First-principles data

YAl<sub>3</sub>N<sub>4</sub> (#156), cell parameters taken from InAl<sub>3</sub>N<sub>4</sub>; DFT (r2SCAN); calculated minimum vertical band gap 2.840 eV
Sc<sub>2</sub>Ge<sub>2</sub>S<sub>5</sub> (#164); DFT (LDA); C<sub>13</sub> 25.91 GPa; C<sub>33</sub> 75.82 GPa; C<sub>44</sub> 19.34 GPa
ordered Mg<sub>0.5</sub>Zn<sub>0.5</sub>O (#156), under biaxial strain of +1% in the (0001) plane; DFT (LDA) (remark: doubtful); hole effective mass (harmonic mean over directions) 0.736 m_e
ThCr<sub>2</sub>B<sub>6</sub> (#71), [001] axis strained uniaxially by -1%; DFT (r2SCAN); maximum first-shell Th–neighbour separation r<sub>max</sub> 3.526 Å; average transverse strain 0.205 %
Li3Ag (Fm-3m); revTPSS; average volume per atom 16.5 Å3/atom
InGaAl2N4 (P-42m), +1% biaxial strain in the (001) plane; GW (G0W0 from PBE); calculated VBM–CBM gap 3.04 eV
TaVN<sub>2</sub> (#187); DFT (r2SCAN) (remark: doubtful: it includes the strain energy of another functional's geometry); E<sub>f</sub> -1.31 eV/atom
diamond-cubic Ge (Fd-3m); DFT (LDA); bulk modulus 73 GPa [observed: bulk modulus 77 GPa (diamond cubic)]
TiRu (#166); PW91; DOS within ~0.2 eV of E<sub>F</sub> 0.828 states/eV per atom; average electron speed at the Fermi level 5.104 10⁵ m/s
GaAl2N3 (P3m1), -1% biaxial strain in the (0001) plane; DFT-PBE; lattice parameter along the a axis 3.126 Å; lattice constant c 15.37 Å; crystal density 4.230 g/cm3; average nearest-neighbour interatomic distance 1.910 Å; minimum first-shell coordination distance d<sub>min</sub> of Ga 1.929 Å; maximum first-shell Ga–neighbour separation r<sub>max</sub> 1.984 Å
ordered Mg<sub>0.75</sub>Zn<sub>0.25</sub>O (#65), [010] axis strained uniaxially by -0.8%; DFT-PBE; calculated VBM–CBM gap 3.17 eV
Cr<sub>2</sub>Zn<sub>9</sub>Si<sub>3</sub> (#164); DFT-PBE; lattice parameter along the a axis 5.326 Å; lattice constant c 8.493 Å
Pd<sub>2</sub>MnNiO<sub>4</sub> (#12), cell parameters taken from Pd<sub>2</sub>CoNiO<sub>4</sub>; DFT-PBE; DOS within ~0.2 eV of E<sub>F</sub> 0.493 states/eV per atom; spin polarization near E<sub>F</sub> -11.65 %
LiLaSnP<sub>2</sub> (#47); DFT-PBE; average volume per atom 21.7 Å3/atom
ordered Mg<sub>0.5</sub>Zn<sub>0.5</sub>F<sub>2</sub> (#65), under biaxial strain of -2.25% in the (001) plane; HSE06@PBE; calculated minimum vertical band gap 7.895 eV
zinc-blende HgSe (#216); DFT-PBEsol; average nearest-neighbour interatomic distance 2.660 Å; lattice parameter along the a axis 6.143 Å; mean Se-site bond distance (CN = 4) 2.660 Å [observed: a = 6.085 Å (zincblende, 293 K)]
B<sub>3</sub>As<sub>2</sub>Sb (#44); HSE06@PBE; calculated minimum vertical band gap 2.038 eV
YMnGe<sub>3</sub> (#65); DFT-PBE; average volume per atom 19.2 Å3/atom
TaNb<sub>5</sub>AsP<sub>5</sub> (#8); DFT-PBE; DOS within ~0.4 eV of E<sub>F</sub> 0.261 states/eV per atom
Ru<sub>3</sub>Mo (#47); DFT (r2SCAN); DOS within ~0.2 eV of E<sub>F</sub> 0.913 states/eV per atom
NbMoN (#156); DFT (LDA); DOS within ~0.2 eV of E<sub>F</sub> 0.592 states/eV per atom; average electron speed at the Fermi level 5.562 10⁵ m/s
YPd<sub>3</sub>N<sub>2</sub>I<sub>2</sub> (#9), under biaxial strain of -4.5% in the (001) plane; DFT-PBE; calculated VBM–CBM gap 0.00 eV
CsCl-type CuZr, [110] axis strained uniaxially by -1%; DFT-PBE; DOS within ~0.2 eV of E<sub>F</sub> 1.326 states/eV per atom; average electron speed at the Fermi level 3.053 10⁵ m/s
InBNSb (P3m1); DFT-PBEsol; lattice parameter along the a axis 3.599 Å; lattice constant c 6.112 Å; crystal density 6.332 g/cm3; average nearest-neighbour interatomic distance 1.893 Å; minimum first-shell coordination distance d<sub>min</sub> of Sb 2.295 Å; maximum first-shell Sb–neighbour separation r<sub>max</sub> 2.295 Å